DFT results

[DFT-PBEsol] Al9PdCoEu (P-6m2): unit-cell edge length a = 7.956 Å, unit-cell edge length c = 3.878 Å
[DFT-PBEsol] MgCuAs (P4/nmm): unit-cell edge length a = 3.958 Å, unit-cell edge length c = 6.245 Å, crystallographic density D_x = 5.525 g/cm^3, mean nearest-neighbour distance = 2.577 Å, shortest interatomic distance = 2.532 Å; vs experimental value: a = 3.961, c = 6.238 Å (diffraction)